Calculations on ScGaB2N4 (P-42m, #111) (uniaxial strain ∥ [110]: +1.6%) with GGA-PBEsol yield a volume of 9.0 Å³/atom.
With mBJ, we obtain for 15R-zinc monosulfide (uniaxial strain ∥ [11-20]: -2.4%) a calculated band gap of 3.75 eV. Measurements on unstrained ZnS (F-43m) find a band gap of 3.7 eV (295 K, optical transmission).
With GGA-PBEsol, we obtain for SnSiO4 (I41md, #109) (remark: doubtful) an elastic constant C44 of 97.60 GPa.
With PBE+U, we obtain for Rb2Li3NiO4 (Ibam) a formation energy of -1.67 eV/atom.
With DFT-LDA, we obtain for In2GaAs3 (P3m1) an elastic constant C44 of 28.08 GPa, a Poisson's ratio (Hill average) of 0.284, a Vickers hardness (empirical estimate) of 4.769 GPa, a longitudinal speed of sound in a polycrystal of 4.316 km/s, a transverse speed of sound in a polycrystal of 2.372 km/s and an elastic Debye temperature of 266.2 K.
With GGA-PBEsol, we obtain for Co2HfSi2 (I4/mmm) (-2.4% biaxial strain in the (001) plane) (remark: doubtful) an energy relative to the unstrained cell of 18.59 meV/atom.
Calculations on chalcopyrite magnesium silicon nitride with WC yield a calculated band gap of 3.40 eV. Experimentally, MgSiN2 (Pna21) has a band gap of 5.6 eV (X-ray emission and absorption).
With GW (G0W0@PBE), we obtain for LaYO3 (lanthanum yttriate) (P3m1, #156) (uniaxial strain ∥ [11-20]: +2%) a calculated smallest direct gap of 5.905 eV.